MACE-MPA-0+D3(BJ) (machine-learned potential) run on ordered Na₀.₅Li₀.₅YS₂ (space group P1̄, no. 2), P-1 order finished: average volume per atom = 20.6 A^3/atom
optB88-vdW run on MoCoSi (space group F4̄3m, no. 216) finished: average volume per atom = 14.3 A^3/atom
PET-OMAD-S (machine-learned potential) run on Hf₂Ti₂C₃N (space group R3m, no. 160) finished: average volume per atom = 10.9 A^3/atom
GGA-PBEsol run on CdCo₃O₄ (space group Pm3̄m, no. 221) (remark: not the ground state) finished: average volume per atom = 10.3 A^3/atom
PBE+D3(BJ) run on ordered InP₀.₂₅As₀.₂₅Sb₀.₅ (space group I4̄, no. 82), +1.5% biaxial strain in the (001) plane finished: average volume per atom = 31.7 A^3/atom
MACE-MPA-0+D3(BJ) (machine-learned potential) run on silicon dioxide (space group Cmce, no. 64), +1.5% uniaxial strain along [010] finished: average volume per atom = 17.6 A^3/atom; vs expt.: unstrained SiO2 (P3221): volume = 12.58 Å³/atom (298 K, diffraction)
CHGNet 0.3.0 (machine-learned potential) run on Co₃PtPd₈Ni₄ (space group R3m, no. 160) finished: average volume per atom = 13.7 A^3/atom
r²SCAN run on dipotassium sodium aluminum hexafluoride (space group Fm3̄m, no. 225) finished: average volume per atom = 13.2 A^3/atom; vs expt.: volume = 13.36 Å³/atom (diffraction)
rev-vdW-DF2 run on Ti₂PtSe₂Te₄ (space group P3m1, no. 156), -3% uniaxial strain along [11-20] finished: average volume per atom = 25.0 A^3/atom
PET-OMat-S (machine-learned potential) run on Ti₃W₃C₅ (space group Cm, no. 8), +1.6% biaxial strain in the (001) plane finished: average volume per atom = 11.4 A^3/atom
PET-MAD-S 1.6+D3(BJ) (machine-learned potential) run on gallium monosulfide (space group P6₃mc, no. 186) finished: average volume per atom = 21.4 A^3/atom; vs expt.: GaS (P63/mmc): volume = 21.57 Å³/atom (diffraction)
GGA-PBEsol run on yttrium oxytelluride (space group I4/mmm, no. 139) finished: average volume per atom = 18.6 A^3/atom
MACE-MPA-0 (machine-learned potential) run on KRbAu2 (space group Fm-3m) finished: average volume per atom = 34.6 A^3/atom
SevenNet-l3i5 (machine-learned potential) run on ordered Hf₀.₅Ti₀.₅SiO₄ (space group I4̄m2, no. 119) finished: average volume per atom = 10.5 A^3/atom
r²SCAN run on CoPdSi₂ (space group P2₁, no. 4), +2% biaxial strain in the (100) plane finished: average volume per atom = 12.4 A^3/atom
GGA-PBEsol run on Zr3Si3Sb8 (space group P-6) finished: average volume per atom = 23.4 A^3/atom
GGA-PBEsol run on ordered Ge₂.₅Si₀.₅N₄ (space group Pm, no. 6) finished: average volume per atom = 12.0 A^3/atom
SevenNet-l3i5 (machine-learned potential) run on ordered Ga₀.₄In₀.₂Al₀.₄N (space group R3m, no. 160), +2% biaxial strain in the (0001) plane finished: average volume per atom = 10.2 A^3/atom
GGA-PBEsol run on Sn3CGe2 (space group P3m1) finished: average volume per atom = 24.2 A^3/atom
r²SCAN run on β-trisilicon tetranitride finished: average volume per atom = 10.4 A^3/atom; vs expt.: volume = 10.39 Å³/atom (200 K, diffraction)
MEAM (force field) run on Co₅Cu (space group P3̄m1, no. 164), +1.6% biaxial strain in the (0001) plane finished: average volume per atom = 11.4 A^3/atom
PET-OMat-S (machine-learned potential) run on PtTi₃GeSi₃ (space group Pm, no. 6) finished: average volume per atom = 16.2 A^3/atom
PET-OMAD-S+D3(BJ) (machine-learned potential) run on ordered In₀.₇₅Ga₀.₂₅Te (space group P3m1, no. 156), -3% biaxial strain in the (0001) plane finished: average volume per atom = 30.1 A^3/atom
SevenNet-l3i5 (machine-learned potential) run on Ti₄CN₃ (space group Cmmm, no. 65) finished: average volume per atom = 9.8 A^3/atom